Calculated properties

## CsCu2BiCl6 (cesium copper bismuth chloride) in #148, at 0.5 GPa
DD-RSH-CAM results
calculated direct gap E_g,dir: 5.732 eV

## Ga7PAs5Sb in #160
DFT-r2SCAN results
E_f: -0.41 eV per atom

## InMnGaF6 (indium manganese gallium fluoride) in #149
DFT-PBEsol results
elastic constant C33: 34.49 GPa
elastic constant C44: 10.07 GPa
largest on-site spin moment: 4.352 μB
ν (Hill average): 0.360
longitudinal acoustic velocity (polycrystalline average): 3.629 km/s
transverse wave speed c_T in a polycrystalline solid: 1.699 km/s

## K3AgO2 (potassium silver oxide) in #72
DFT-r2SCAN results
m_e*: 0.74 m0

## alpha-Zn2V2O7 in C2/c, +1.5% shear strain between [010] and [100]
DFT-r2SCAN results
strain energy per atom: 0.232 meV/atom
τ_shear: 0.377 GPa

## GaAl5PAs5 in #156
GW (G0W0@r2SCAN) results
calculated direct gap E_g,dir: 2.395 eV

## ordered In0.5Al0.5Sb in #160, +1.6% uniaxial strain along [11-20]
HSEsol results
calculated direct gap E_g,dir: 0.853 eV

## SnTiMoS5Se in #8
DFT (LDA) results
remark: doubtful: it includes the strain energy of another functional's geometry
excess enthalpy over a mechanical mixture of Cm SnTi2S5Se and Cm SnMo2S5Se: 48.24 meV/atom

## InNbO4 in I-4m2
DFT-PBEsol results
mean atomic volume: 13.9 Å³/atom
measured: InNbO4 (P2/c): volume 11.96 Å³/atom (diffraction)

## ZrNbSiC in #186
MACE-MPA-0 (machine-learned potential) results
compression modulus: 161 GPa

## intermetallic BaSrPdGa in #160, at 2 GPa
DFT-HSE06 results
remark: without LO-TO splitting
highest optical phonon frequency at Γ: 181 cm-1

## intermetallic Zr2RuRh in #225
DFT-r2SCAN results
E_f: -0.76 eV per atom